DFT results

formula  space group  method  bulk modulus [GPa]  observed
monoclinic Ca<sub>2</sub>ScTaO<sub>6</sub>  P2<sub>1</sub>/m  r²SCAN  166  -
monoclinic zirconium dioxide  P2<sub>1</sub>/c  r2SCAN+rVV10  170  bulk modulus 187 GPa (single crystal, average of single-crystal elastic constants from Brillouin scattering)
tetragonal beryllium imide  P4/nmm  r2SCAN+rVV10  58  -
monoclinic cadmium iodate  P2<sub>1</sub>  r2SCAN+rVV10  35  -
TaVO5  Pnma  r2SCAN+D4  121  -
trigonal NaLi<sub>2</sub>Ga<sub>9</sub>Sn<sub>3</sub>P<sub>12</sub>  P3m1  r2SCAN+rVV10  62  -
NbN  R-3m  PBEsol  337  NbN (hexagonal epsilon-NbN, P63/mmc): bulk modulus 360 GPa (powder, synchrotron XRD in diamond-anvil cell)
tetragonal MgTi<sub>3</sub>O  P4/mmm  r²SCAN  119  -
monoclinic LiYMgWN<sub>4</sub>  Pc  PBEsol  101  -
orthorhombic Ge<sub>2</sub>Si  Cmcm  r²SCAN  71  -
rhombohedral Hf<sub>2</sub>ONCl<sub>2</sub>  R3m  r²SCAN  42  -
monoclinic Pt<sub>2</sub>Ga<sub>2</sub>O<sub>7</sub>  C2/m  r²SCAN  120  -
rhombohedral Nb<sub>7</sub>O<sub>12</sub>F<sub>9</sub>  R-3  r²SCAN  124  -
AgAl(AsO4)F  Pnna  r2SCAN+rVV10  97  -
trigonal Pb<sub>3</sub>BiTe<sub>2</sub>  P-3m1  r2SCAN+rVV10  44  -
hexagonal KTaS<sub>2</sub>  P6<sub>3</sub>/mmc  r²SCAN  83  -